Computed values

crystal	space group	system	functional	remark	result	experiment
tetragonal ordered Hf$_{0.5}$Zr$_{0.5}$C	P4/mmm, #123	cell parameters taken from HfTiC$_2$	LDA	-	DOS within ~0.2 eV of E$_F$ 0.135 states/eV per atom	-
tetragonal RuMoN$_2$	P4/mmm, #123	-	PBE	-	DOS within ~0.2 eV of E$_F$ 0.870 states/eV per atom; mean carrier speed at the Fermi energy 3.275 10⁵ m/s	-
rhombohedral MnBi$_2$Te$_4$	R$\bar{3}$m, #166	uniaxially strained by +4.5% along [11$\bar{2}$0]	PBE+D3(BJ)	not the ground state	c 39.68 angstrom; density 7.533 g cm⁻³; mean nearest-neighbour (NN) spacing 2.952 angstrom; minimum first-shell distance around Mn 2.851 angstrom; maximum first-shell bond length around manganese 2.940 angstrom; average lateral strain -1.485 %	unstrained MnBi2Te4 (R-3m): a = 4.334, c = 40.91 Å (diffraction)
cubic Co$_2$FeSi	Fm$\bar{3}$m, #225	-	PBEsol	-	E$_f$ -0.38 eV/atom	formation enthalpy -154 kJ/mol (powder, 298 K, high-temperature direct synthesis calorimetry)
tetragonal Mn$_2$FeNi	P4/mmm, #123	ε = -2.25% along [110], all other strain components zero	PBE	-	DOS within ~0.2 eV of E$_F$ 0.959 states/eV per atom; spin polarization around the Fermi energy 33.68 %; maximum local spin moment 3.476 μ_B; energy relative to the unstrained structure 6.462 meV/atom; uniaxial stress (+ tensile, − compressive) -7.661 GPa	-
cubic ordered CaHf$_{0.5}$Zr$_{0.5}$O$_3$	Fm$\bar{3}$m, #225	-	r2SCAN	-	V/N 13.8 Å3/atom	-
rhombohedral BePbSTe	R3m, #160	uniaxially strained by -2.4% along [11$\bar{2}$0]	vdW-DF-cx	-	mean carrier speed at the Fermi energy 11.13 10⁵ m/s	-
tetragonal TlAlSe$_2$	I4/mcm, #140	+0.75% (100) biaxial strain	PBEsol	-	c 6.378 angstrom; density 6.340 g cm⁻³; mean nearest-neighbour (NN) spacing 2.618 angstrom; minimum first-shell distance around Se 2.427 angstrom; maximum first-shell bond length around selenium 2.427 angstrom; relative change in the (100) interplanar spacing -0.560 %	unstrained TlAlSe2 (I4/mcm): a = 8.131, c = 6.325 Å
Ti2HfCN2	Immm	-0.8% biaxial strain in the (100) plane	PET-OMat-S (machine-learned potential)	-	energy relative to the unstrained structure 2.200 meV/atom; half-trace of the in-plane stress tensor (compression negative) -4.136 GPa	-
trigonal ordered Mg$_{0.25}$Cd$_{0.25}$Zn$_{0.5}$S	P3m1, #156	-1.5% (0001) biaxial strain	r2SCAN	-	V/N 21.3 Å3/atom	-
cubic Sr$_2$MgReO$_6$	Fm$\bar{3}$m, #225	+3.6% [001]/[110] shear strain	PBE	-	DOS within ~0.2 eV of E$_F$ 0.366 states/eV per atom; spin polarization around the Fermi energy 75.71 %; maximum local spin moment 0.733 μ_B; energy relative to the unstrained structure 3.967 meV/atom; τ$_{shear}$ 2.798 GPa	-
monoclinic ordered Mg$_{0.5}$Cd$_{0.25}$Hg$_{0.25}$Te	Cm, #8	-	GLLB-SC	-	harmonic mean of the directional hole effective masses 0.312 m₀	-
tetragonal bismuth(III) oxybromide	-	-	PBE+D3(BJ)	-	lowest optical phonon frequency at Γ (imaginary shown as negative) 64.24 cm^-1; mean electronic dielectric constant ε$_∞$ 6.738; directionally averaged long-wavelength refractive index 2.596; refractive index difference n$_e$ − n$_o$ -0.382	BiOBr (layered BiOBr, P4/nmm): refractive index 2.2 (nanostructure, at 1550 nm, in the basal plane, spectral ellipsometry)
trigonal CsAu$_3$O$_2$	P$\bar{3}$m1, #164	-	PBEsol+U	doubtful: it relaxed to a cell whose proportions differ from the given one's by over 8%	elastic stiffness coefficient c$_{13}$ 10.25 GPa; elastic stiffness coefficient c$_{33}$ 14.29 GPa; elastic stiffness coefficient c$_{44}$ 5.60 GPa; Poisson's ratio (Hill) 0.319; longitudinal wave velocity of the polycrystalline aggregate 1.739 km s⁻¹; speed of sound (shear waves, polycrystal) 0.897 km s⁻¹	-
trigonal ordered ZnSe$_{0.5}$Te$_{0.5}$	P3m1, #156	+3% (0001) biaxial strain	PET-OMat-S+D3(BJ) (machine-learned potential)	without LO-TO splitting	highest optical phonon frequency at Γ 206 cm^-1	-
Ga4TeSe2S	P3m1	-	PET-OMat-S+D3(BJ) (machine-learned potential)	without LO-TO splitting	highest optical phonon frequency at Γ 308 cm^-1	-